* orthorhombic GeS (space group Pnma), +2% uniaxial strain along [001], other dimensions held: HSE06@PBE computed band gap 1.8 eV [experiment: unstrained GeS (Pnma): band gap = 1.77 eV (298 K)]
* ordered Ga0.75In0.25Sb (space group Cm, #8): PBE computed band gap 0.0 eV [experiment: Ga0.75In0.25Sb (alloy, F-43m): band gap = 0.5 eV (polycrystal, 300 K, electrical and optical)]
* Co3RuGeSi3 (space group R3, #146), +1.6% uniaxial strain along [11-20]: PBE computed band gap 0.0 eV
* SnCO4 (space group I-4, #82): GW (G0W0@PBE) computed band gap 4.7 eV
* SnTa (space group P63/mmc, #194): rSCAN computed band gap 0.0 eV
* tin dioxide (space group P42/nmc, #137): WC computed band gap 0.9 eV [experiment: SnO2 (rutile, P42/mnm): band gap = 3.8 eV (powder, UV-vis-NIR diffuse reflectance)]
* chalcopyrite ZnGeAs2 (space group I-42d), -1.5% biaxial strain in the (110) plane: PBE+D3(BJ) computed band gap 0.3 eV [experiment: unstrained ZnGeAs2 (chalcopyrite, I-42d): band gap = 1.15 eV (at Γ)]
* Cu5IrWTi3 (space group Amm2, #38), at 4 GPa: WC computed band gap 0.0 eV